## KTlCu2Cl4 in #23
DFT-PBEsol results
mean high-frequency relative permittivity: 3.895
polarization-averaged long-wavelength refractive index: 1.974

## double perovskite MgLa2GeO6, +3% uniaxial strain along [11-20], other dimensions held
DFT-PBEsol results
lowest zone-center optical phonon frequency (negative if imaginary): 46.55 cm⁻¹
mean high-frequency relative permittivity: 4.779
polarization-averaged long-wavelength refractive index: 2.186

## ordered MnGe0.5Si0.5As2 in #82
BLYP results
remark: not the ground state
computed VBM–CBM gap: 0.0 eV

## TaAu in #129
PET-OMAD-S (machine-learned potential) results
remark: without LO-TO splitting
highest optical phonon frequency at Γ: 175 cm⁻¹

## AgCuAl2Te4 in #82, +3% biaxial strain in the (100) plane, other dimensions held
DFT (r2SCAN) results
remark: doubtful
low-frequency dielectric constant: 10

## ZrNi2Si2 in #139, +1.5% uniaxial strain along [001]
hybrid DFT (HSE06) results
electronic density of states near the Fermi level (within about 0.2 eV): 0.378 states/eV per atom
energy difference ΔE with respect to the unstrained lattice: 1.567 meV/atom
tension-positive uniaxial stress: 2.563 GPa

## barium hexafluoroiridate(IV) (BaIrF6) in #166
DFT-PBEsol results
atomic volume: 15 Å^3/atom
experimental value: BaIrF6 (R-3): volume = 14.38 Å³/atom (293 K, diffraction)

## W2ZnSe4 in Fd-3m
AM05 results
electronic density of states near the Fermi level (within about 0.4 eV): 0.941 states/eV per atom